intermetallic LiZrNbAg (space group Pmm2), +2% biaxial strain parallel to (100); PBEsol+D3(BJ)-ATM; DOS within ~0.2 eV of EF 0.918 states/eV per atom; direction-averaged in-plane stress σip (positive for tension) 3.526 GPa
GeZrN2 (space group P-6m2); GGA-PBEsol (remark: doubtful); DOS within ~0.2 eV of EF 0.286 states/eV per atom
hafnium niobium nitride HfNb3N4 (space group P-6m2), -2.25% biaxial strain parallel to (10-10); GGA-PBEsol; DOS within ~0.2 eV of EF 0.200 states/eV per atom; energy difference ΔE with respect to the unstrained lattice 24.88 meV/atom; direction-averaged in-plane stress σip (positive for tension) -16.73 GPa
ordered Ta0.25Nb0.75N (space group R-3m); WC; DOS within ~0.2 eV of EF 0.457 states/eV per atom
InNbCSn (space group P3m1), 0.5 GPa; GGA-PBE; DOS within ~0.2 eV of EF 0.476 states/eV per atom; ⟨vF⟩ 3.557 10⁵ m/s
WN (space group P63/mmc); LAK; DOS within ~0.2 eV of EF 0.289 states/eV per atom
zirconium tantalum silicide ZrTa3Si4 (space group Pm); GGA-PBE; DOS within ~0.2 eV of EF 0.515 states/eV per atom
MgHg3 (space group Pm-3m); r²SCAN; DOS within ~0.2 eV of EF 0.338 states/eV per atom; ⟨vF⟩ 11.66 10⁵ m/s
intermetallic Ga2CuIn (space group P4/mmm); GGA-PBE; DOS within ~0.2 eV of EF 0.416 states/eV per atom; ⟨vF⟩ 12.03 10⁵ m/s
Ga3PSb2 (space group P3m1); rVV10; DOS within ~0.2 eV of EF 0.063 states/eV per atom
HfPtSi2 (space group Pmc21), -3.6% biaxial strain in the (010) plane, other dimensions held; LDA (remark: doubtful: it relaxed to a cell whose proportions differ from the given one's by over 8%); DOS within ~0.2 eV of EF 0.430 states/eV per atom; energy difference ΔE with respect to the unstrained lattice 45.65 meV/atom; direction-averaged in-plane stress σip (positive for tension) -14.30 GPa
PbSnO2S (space group P4/mmm), lattice fixed to that of BaSnO2S; r²SCAN (remark: doubtful); DOS within ~0.2 eV of EF 0.055 states/eV per atom
tin bismuth fluoride SnBiF (space group P3m1); r2SCAN+rVV10; DOS within ~0.2 eV of EF 0.462 states/eV per atom
NiAs-type PtBi (space group P63/mmc); GGA-PBEsol; DOS within ~0.2 eV of EF 0.456 states/eV per atom; ⟨vF⟩ 9.014 10⁵ m/s; m.p. 1068 K
niobium sulfide NbS2, isolated sheet; GGA-PBEsol; DOS within ~0.2 eV of EF 0.881 states/eV per atom; average in-plane Young's modulus Y2D 92.84 N/m
intermetallic Hf4Zr3Mn (space group Pmm2); BLYP; DOS within ~0.2 eV of EF 1.004 states/eV per atom; spin polarisation near the Fermi level 6.92 %; largest local magnetic moment (spin contribution) 3.291 μB
chromium antimonide CrSb2 (space group Pnnm); GGA-PBE (remark: not the ground state); DOS within ~0.2 eV of EF 0.539 states/eV per atom; spin polarisation near the Fermi level -92.57 %; largest local magnetic moment (spin contribution) 1.897 μB; vs measured: ordered moment = 1.94 μB (marcasite, for Cr, neutron diffraction)
scandium silver titanium nitride Sc2AgTiN4 (space group P-6m2); GGA-PBEsol; DOS within ~0.2 eV of EF 0.196 states/eV per atom
NbSiC2 (space group R3m); GGA-PBE; DOS within ~0.2 eV of EF 0.466 states/eV per atom; ⟨vF⟩ 3.316 10⁵ m/s
intermetallic CuAl4 (space group Ccce); GGA-PBE; DOS within ~0.2 eV of EF 0.332 states/eV per atom
cobalt ruthenium silicide CoRu3Si4 (space group Pm); optB88-vdW; DOS within ~0.2 eV of EF 0.634 states/eV per atom; spin polarisation near the Fermi level 0.61 %; largest local magnetic moment (spin contribution) 0.380 μB
ZrSi4C3Ge2 (space group R3m), 8 GPa; LDA; DOS within ~0.2 eV of EF 0.242 states/eV per atom
VIrSi2 (space group Pmc21), -3% biaxial strain in the (001) plane; LDA+SOC; DOS within ~0.2 eV of EF 0.594 states/eV per atom
ordered Mo0.25W0.75 (space group Ama2); optB88-vdW (remark: doubtful); DOS within ~0.2 eV of EF 0.437 states/eV per atom
tetragonal MoGe2; GGA-PBE; DOS within ~0.2 eV of EF 0.255 states/eV per atom; ⟨vF⟩ 3.863 10⁵ m/s
lead cadmium sulfide PbCdS2 (space group P4/mmm); GGA-PBE; DOS within ~0.2 eV of EF 0.137 states/eV per atom
Ba3Al2Si2 (space group Immm), -3% biaxial strain in the (100) plane; MS2; DOS within ~0.2 eV of EF 0.411 states/eV per atom
CsCl-type CoSi (space group Pm-3m); GGA-PBE; DOS within ~0.2 eV of EF 0.809 states/eV per atom; ⟨vF⟩ 2.508 10⁵ m/s; spin polarisation near the Fermi level -58.10 %; C11 193.6 GPa; C12 206.2 GPa; C44 67.75 GPa
rhodium germanide Rh3Ge (space group Pm-3m); LDA; DOS within ~0.2 eV of EF 1.137 states/eV per atom; ⟨vF⟩ 2.622 10⁵ m/s; polycrystalline shear modulus in the Voigt-Reuss-Hill approximation 74.04 GPa; Hill Young's modulus EH 203.5 GPa; C11 313.7 GPa; C12 248.2 GPa
SnCdSeTe (space group P4/mmm); GGA-PBEsol; DOS within ~0.2 eV of EF 0.230 states/eV per atom; ⟨vF⟩ 6.687 10⁵ m/s
intermetallic TaWCo6 (space group P4/mmm), lattice fixed to that of TaWRu6; TPSS; DOS within ~0.2 eV of EF 0.662 states/eV per atom; spin polarisation near the Fermi level -73.09 %; largest local magnetic moment (spin contribution) 0.707 μB
B1 ZrN, +2.25% strain along the [001] axis, no transverse cell relaxation; r²SCAN; DOS within ~0.2 eV of EF 0.326 states/eV per atom; ⟨vF⟩ 10.29 10⁵ m/s